ScSi2NbO8 in I-4m2, No. 119 | DFT-LDA | average volume per atom 10.1 Å³/atom
PtBiS in P2_13, No. 198 | DFT (r2SCAN) | average volume per atom 21.4 Å³/atom
Al3P2As in Imm2, No. 44 | DFT (PBEsol) | average volume per atom 21.2 Å³/atom
VIr2Rh in P4/mmm, No. 123 | DFT-LDA | average volume per atom 13.3 Å³/atom
MnGa2Se4 in I-42m, No. 121 | DFT (PBEsol) | average volume per atom 23.9 Å³/atom; vs expt.: MnGa2Se4 (I-4): volume 24.76 Å³/atom (diffraction)
TiZr3Mo2C3 in P3m1, No. 156 | optPBE-vdW | average volume per atom 15.0 Å³/atom
In4Al3P7 in R3m | SOGGA11 | average volume per atom 23.6 Å³/atom
NaCu2PSe3S in Cm, No. 8 | DFT (r2SCAN) | average volume per atom 21.4 Å³/atom
ScPt2Ga in P4/mmm, No. 123 | DFT (r2SCAN) | average volume per atom 16.3 Å³/atom
MgLa in P4/nmm, No. 129 | MACE-MPA-0 (machine-learned potential) | average volume per atom 30.7 Å³/atom; vs expt.: MgLa (Pm-3m): volume 31.05 Å³/atom (diffraction)
LaAuSe2 in C2/m, No. 12 | DFT (PBEsol) | average volume per atom 28.8 Å³/atom
Ba3Zr2PbO9 in P-3m1, -2.25% biaxial strain in the (0001) plane | DFT (r2SCAN) | average volume per atom 14.7 Å³/atom
r-BS in R-3m, No. 166 | r2SCAN+rVV10 | average volume per atom 13.6 Å³/atom
Ru5Si in P2/m | PET-OMat-S (machine-learned potential) | average volume per atom 13.7 Å³/atom
glaserite-type K3YV2O8 | DFT (r2SCAN) | average volume per atom 16.3 Å³/atom; vs expt.: volume 16.37 Å³/atom (293 K, diffraction)
AgMn2GaTe4 in I-42m | DFT (r2SCAN) | average volume per atom 31.0 Å³/atom
Ba6SnGeO2 in Fm-3m | AM05 | average volume per atom 31.0 Å³/atom
SrZn2AlSi in Imm2 | HSEsol | average volume per atom 19.3 Å³/atom
KNaAsH in P3m1, No. 156 | DFT (PBEsol) | average volume per atom 23.9 Å³/atom
Mg6SeSTe4 in C2/m, No. 12 | DFT (PBEsol) | average volume per atom 23.4 Å³/atom
PtS6F2 in C2/m | optB88-vdW | average volume per atom 19.8 Å³/atom
ordered Hf1.5Ti0.5Pd in P4mm, No. 99 | HSE03 | average volume per atom 18.6 Å³/atom
WMo2Si6 in C222 | DFT (r2SCAN) | average volume per atom 13.3 Å³/atom
CeNiO3 in R-3c, No. 167 | DFT (r2SCAN) (remark: not the ground state; doubtful) | average volume per atom 11.0 Å³/atom